h-BN [P63/mmc], +3% shear strain between [11-20] and [1-100] by r2SCAN+rVV10 => calculated smallest direct gap 5.108 eV; vs observed: BN (hexagonal (layered), P63/mmc): smallest direct gap 6.42 eV (film, 300 K, photocurrent excitation spectroscopy)
SrPb5Te6 [C2/m], on the lattice of SrCa5Te6 by HSE06 => calculated smallest direct gap 1.446 eV